DFT results

MgTa2Ti (P4/mmm) by r²SCAN-L => formation energy 0.18 eV per atom
orthorhombic Sr$_2$AgMg (Amm2, orthorhombic) by r2SCAN => density 3.591 g/cm³, mean distance to the nearest neighbour 3.169 Å, lattice constant a 4.750 Å, lattice constant b 4.802 Å, lattice constant c 12.46 Å, mean distance from the Mg site to its 2 nearest neighbours 2.821 Å
tetragonal FrPb$_2$F$_5$ (I4/mmm, tetragonal) by PBEsol => elastic constant C44 -4.87 GPa
tetragonal KNa$_2$SbO$_4$ (I-42m, tetragonal) by SevenNet-0+D3(BJ) (machine-learned potential) => lowest optical phonon at the zone centre (negative if imaginary) 108.7 cm⁻¹
ZnTe (F-43m) by PBEsol+U (remark: doubtful) => static dielectric constant 11.3; vs lab value: static permittivity 9.7
trigonal NaSrInF$_6$ (P312, trigonal), under 10 GPa pressure by HSEsol => theoretical smallest direct gap 8.024 eV
tetragonal MgLi$_2$SiTe$_4$ (I-42m, tetragonal), -1% strain applied along the [100] axis by LDA => volume 28.6 Å³ per atom
Y3PdAg2 (P4/mmm) by r²SCAN+SOC => density of states within about 0.2 eV of the Fermi level 0.672 states/eV per atom
cubic Sr$_3$CaO$_4$ (Pm-3m, cubic) by HSE06 => theoretical band gap 4.86 eV
orthorhombic In$_5$As$_2$Sb$_3$ (Imm2, orthorhombic), biaxial ε$_∥$ = -3%, (001) plane by PBEsol => energy relative to the unstrained cell 12.15 meV/atom, mean in-plane stress, positive in tension -2.099 GPa
NaIrS2 (R-3m) by HSE06 => theoretical band gap 2.17 eV
rhombohedral In$_2$Al$_2$PSb$_3$ (R3m, rhombohedral) by r2SCAN => lowest optical phonon at the zone centre (negative if imaginary) 33.05 cm⁻¹
tetragonal Pd$_4$Au$_3$Al (I4/mmm, tetragonal) by PET-OMat-S (machine-learned potential) => volume 16.1 Å³ per atom
orthorhombic Ca$_3$Pd$_2$ (Immm, orthorhombic), constrained to the Ca$_3$Ag$_2$ lattice by HSE06 => density of states within about 0.2 eV of the Fermi level 0.492 states/eV per atom
CdSb2 (Pna21) by GAM => volume 39.5 Å³ per atom
tetragonal Zr$_4$RuRh (P4/mmm, tetragonal) by vdW-DF3-opt2 => volume 18.8 Å³ per atom
rhombohedral Ga$_2$PSb (R3m, rhombohedral), biaxial ε$_∥$ = -2.4%, (0001) plane by HSE06 => volume 23.6 Å³ per atom
L10 FePt (P4/mmm, tetragonal), under 6 GPa pressure by HSE06 (remark: without LO-TO splitting) => highest zone-center phonon 256 cm⁻¹
cubic BaFeO$_3$, biaxial ε$_∥$ = +1.2%, (111) plane by r²SCAN-L => magnetic moment 0.74 μB per atom; vs lab value: unstrained BaFeO3 (cubic perovskite, Pm-3m): saturation moment per atom 0.7 μB (powder, in a saturating field, magnetisation)
monoclinic SnGeSe$_4$ (C2/m, monoclinic), biaxial ε$_∥$ = +0.75%, (100) plane by PET-OMAD-S+D3(BJ) (machine-learned potential) (remark: doubtful: it relaxed to a cell whose proportions differ from the given one's by over 8%) => energy relative to the unstrained cell 0.377 meV/atom, mean in-plane stress, positive in tension 0.422 GPa
Y2PtTe (R3m) by PBEsol => density of states within about 0.2 eV of the Fermi level 0.346 states/eV per atom, mean Fermi velocity 3.207 10⁵ m/s, shear modulus (Hill average) 33.38 GPa, Young's modulus (Hill average) 86.99 GPa, elastic constant C11 105.4 GPa, elastic constant C12 48.79 GPa
MgYZn2Al (I-4m2) by PBEsol => lowest optical phonon at the zone centre (negative if imaginary) 108.5 cm⁻¹
cubic Sr$_2$FeNbO$_6$ (Fm-3m, cubic) by r2SCAN (remark: not the ground state) => formation energy -2.86 eV per atom
trigonal Cr$_3$Co$_4$Ge$_2$ (P-3m1, trigonal) by LDA => theoretical band gap 0.00 eV
orthorhombic Ba$_2$CuO$_3$ (Immm, orthorhombic) by r²SCAN-L => density of states within about 0.4 eV of the Fermi level 0.132 states/eV per atom
orthorhombic Mo$_2$Ru$_3$Al$_2$Rh (Amm2, orthorhombic) by PBEsol => density of states within about 0.2 eV of the Fermi level 0.525 states/eV per atom, shear modulus (Hill average) 100.5 GPa, Young's modulus (Hill average) 266.0 GPa, Poisson's ratio (Hill average) 0.323, longitudinal speed of sound in a polycrystal 6.316 km/s, transverse speed of sound in a polycrystal 3.229 km/s
Pd2Ag2Al (I4/mmm), +3% shear strain between [100] and [001] by PET-OMat-S (machine-learned potential) (remark: without LO-TO splitting) => highest zone-center phonon 309 cm⁻¹
clausthalite (PbSe), under 2 GPa pressure by PET-MAD-S 1.6 (machine-learned potential) => volume 28.5 Å³ per atom; vs lab value: PbSe (Fm-3m) at ambient pressure: volume 28.71 Å³/atom (diffraction)
orthorhombic TiRu$_7$ (Cmm2, orthorhombic) by r²SCAN+SOC => density of states within about 0.2 eV of the Fermi level 0.857 states/eV per atom
KSrRhF6 (P312) by HISS => elastic constant C33 59.41 GPa, elastic constant C44 30.62 GPa, Poisson's ratio (Hill average) 0.328, longitudinal speed of sound in a polycrystal 4.683 km/s, transverse speed of sound in a polycrystal 2.368 km/s, elastic Debye temperature 310.0 K
SrRuIrGa2 (I-4m2) by r2SCAN => density 9.008 g/cm³, mean distance to the nearest neighbour 2.643 Å, lattice constant a 4.292 Å, lattice constant c 10.42 Å, mean distance from the Sr site to its 18 nearest neighbours 3.407 Å
orthorhombic NbW$_3$Si$_8$ (Pmmm, orthorhombic) by SCAN => formation energy -0.31 eV per atom